DFT results

Calculations on Dy3Co4Al4 (I-43m) with DFT-PBE yield a ΔHf of -0.42 eV/atom.
With revPBE, we obtain for PbBiBa2S6 (C2/m) an atomic volume of 29.6 Å^3/atom.
Calculations on CoMnRuSi (F-43m) with DFT-r2SCAN yield an atomic volume of 11.9 Å^3/atom.
With MEAM (force field), we obtain for Mn2CoFe (F-43m) (-2% biaxial strain parallel to (111)) an atomic volume of 11.4 Å^3/atom.
Experiment gives NiFe (tetrataenite, P4/mmm) a density of 8.275 g/cm³ (calculated from cell). Calculations on NiFe (R-3m) with DFT-PBEsol yield a density of 8.844 g cm⁻³, a ⟨dNN⟩ of 2.470 Å, a cell parameter a of 2.470 Å, a lattice parameter c of 12.21 Å and an average distance from the Ni site to its 12 nearest neighbors of 2.478 Å.
Calculations on WMoSrBaO8 (I-4) with DFT-r2SCAN yield an electron band mass of 2.42 m0.
Calculations on alpha-manganese(II) telluride (P63/mmc) (+2.4% biaxial strain parallel to (0001)) with SevenNet-0 (machine-learned potential) (remark: doubtful: it relaxed to a cell whose proportions differ from the given one's by over 8%) yield a strain energy of 8.134 meV atom⁻¹ and a ⟨σ∥⟩ (tension positive) of 2.348 GPa.
With PET-OMat-S (machine-learned potential), we obtain for vanadium mononitride (P63/mmc) (+0.5% biaxial strain parallel to (0001)) a lowest optical-branch frequency at the BZ center (negative for an imaginary mode) of 247.0 cm^-1.
Calculations on Al2GaInSb4 (P-4m2) with DFT-PBE yield an elastic stiffness constant C33 of 69.13 GPa, an elastic stiffness constant C44 of 32.64 GPa, a Poisson's ratio (Voigt–Reuss–Hill average) of 0.257, a Vickers hardness predicted by an empirical model of 3.942 GPa, a longitudinal sound speed in the polycrystalline material of 4.095 km/s and a S-wave velocity of the polycrystalline material of 2.342 km/s.
Measurements on unstrained InSb (F-43m) find a highest zone-centre phonon of 179.5 cm⁻¹ (300 K, THz-TDS and far-FTIR reflectivity). Calculations on indium(III) antimonide (+2% biaxial (111) strain at constant perpendicular cell length) with PET-OMat-S (machine-learned potential) (remark: without LO-TO splitting) yield an ω_max(Γ) of 155 cm^-1.
With DFT-PBE, we obtain for NiNa2O2 (P-3m1) a maximum spin magnetic moment on a single atom of 1.039 μB.
With DFT-PBE, we obtain for Ba2ZrTiO6 (Fm-3m) (at 5 GPa) an ε∞ (isotropic average) of 5.627.